With GGA-PBEsol, we obtain for MnRu3 (P4/mmm) a net magnetic moment of 0.0 μB per atom.
Calculations on VPtSi (#216) (using the VNiSi cell parameters) with AM05 yield a net magnetic moment of 0.3 μB per atom.
Calculations on Li2V3O7 (Fmmm) with PBE+U yield a net magnetic moment of 0.2 μB per atom.
Calculations on Mn3WO6 (P-1) with PBE+U yield a net magnetic moment of 0.0 μB per atom.
Calculations on Fe6PdNi (#123) ((001) biaxial strain, ε = -4.5%) with GGA-PBEsol yield a net magnetic moment of 2.1 μB per atom.
Calculations on CoPd3 (#123) with GGA-PBEsol yield a net magnetic moment of 0.7 μB per atom. Experiment gives CoPd3 (alloy, Fm-3m) a saturation moment per atom of 0.85 μB (magnetic induction).
With PBE+U, we obtain for LiCoNbO4 (#95) a net magnetic moment of 0.0 μB per atom.
With GGA-PBE, we obtain for CuAu-I-type MnNi (pressurized to 9 GPa) a net magnetic moment of 0.0 μB per atom.